First-principles data

Cs4MgGe3Cl12 (R3m) by r2SCAN+rVV10, for one domain at 0 K → magnitude of the longitudinal piezoelectric coefficient d_33 along c 26.2 pC/N
Lu2ZnO2I4 (P-4m2) by r2SCAN → crystallographic density D_x 6.32 g/cm3, E_hull (compound itself excluded from the hull) 27 meV atom⁻¹, E_coh 4.47 eV/atom
lithium tetrachlorozincate (I-42m) by r2SCAN+rVV10 (remark: without LO-TO splitting) → highest phonon wavenumber at q = 0 (without LO–TO splitting) 366 cm^-1 [observed: Li2ZnCl4 (Fd-3m): highest zone-centre phonon 291 cm⁻¹ (powder, FT-Raman spectroscopy)]
Rb2TeO3 (C2/m) by r2SCAN+rVV10 → crystallographic density D_x 4.23 g/cm3, E_hull (compound itself excluded from the hull) 13 meV atom⁻¹, E_coh 3.76 eV/atom
CsAu (Pm-3m) by HSE06 → calculated electronic band gap 1.07 eV [observed: optical gap 2.6 eV (CsCl type, 298 K)]
lithium hexathiohypodiphosphate (P-31m) by HSE06 → calculated electronic band gap 3.65 eV [observed: Li4P2S6 (trigonal P321): band gap 3.74 eV (powder, diffuse reflectance spectroscopy)]
TiTa4C5 (I4/m) by r2SCAN → mean atomic volume 10.9 A^3/atom
ScSiB3O8 (Pna2_1) by r2SCAN → net magnetic moment μ 0.00 μB/atom